Simulation summary

According to DFT-PBEsol, trigonal Ga₂InN₃ [P3m1] (uniaxial [11̄00] strain of -1.2%) has a mean electron mass of 0.07 m_e.
At the MACE-MPA-0 (machine-learned potential) level, orthorhombic Nb₂BiKO₆ [Pmm2] shows a lowest optical phonon at the zone centre (negative if imaginary) of 46.88 cm⁻¹.
According to DFT-PBEsol, YScN2 [P4/mmm] (+2% uniaxial strain along [110], other dimensions held) has a lowest optical phonon at the zone centre (negative if imaginary) of -175.0 cm⁻¹.
At the SevenNet-0 (machine-learned potential) level, orthorhombic ordered Mg₀.₇₅Cd₀.₂₅CuO₂ [Amm2] shows a volume of 11.7 Å³/atom.
At the DFT-PBE level, Sr3Co8Tl2Sn [Pnnm] shows a largest spin moment on one atom of 1.670 μB.
According to DFT-PBEsol, monoclinic Al₃ScO₆ [Cm] (fixed ScGa₃O₆ cell) (remark: doubtful: this method may have relaxed the cell to another structure than the given one) has a mean electron mass of 0.40 m_e.
According to LAK, a sheet of GeSe (on the lattice of GeTe) has a mean electron mass of 0.14 m_e.
Measurements on HgCu2I4 (I-42m) find a band gap of 1.96 eV (film, optical measurement). According to DFT-HSE06, β-HgCu₂I₄ (+2.4% strain along [110], no Poisson relaxation) has a computed smallest direct gap of 1.699 eV.
At the DFT-r2SCAN level, TaVS5 [Pm] (at 12 GPa) shows a density of states within about 0.2 eV of the Fermi level of 0.536 states/eV per atom.
At the PBE+D3 level, trigonal GaAl₅As₆ [P31m] shows a computed band gap of 1.37 eV.
At the DFT (LDA) level, spinel Ge₃N₄ (remark: doubtful) shows a hole mass (harmonic mean over directions) of 0.737 m_e.
At the DFT-PBEsol level, monoclinic AgCo₆W₃Nb₃ [Cm] shows a density of 12.37 g/cm³, a mean distance to the nearest neighbour of 2.452 Å, a lattice constant a of 8.346 Å, a lattice constant b of 4.823 Å, a lattice constant c of 9.058 Å and a β of the conventional cell of 108.0 °.
At the DFT-PBEsol level, monoclinic NbTiNO₃ [P2₁] (fixed ZrNbNO₃ cell) shows a static permittivity of 29.7.
According to SevenNet-0 (machine-learned potential), tetragonal RuZrSr₂O₆ [P4/mmm] has a bulk modulus of 150 GPa.
At the DFT-PBE level, rhombohedral HfFe₂BaO₆ [R3] (under biaxial strain of -1% in the (101̄0) plane) shows a computed band gap of 0.89 eV.
At the DFT-r2SCAN level, Pb2ZrHfO6 [P4mm] shows a computed band gap of 2.61 eV.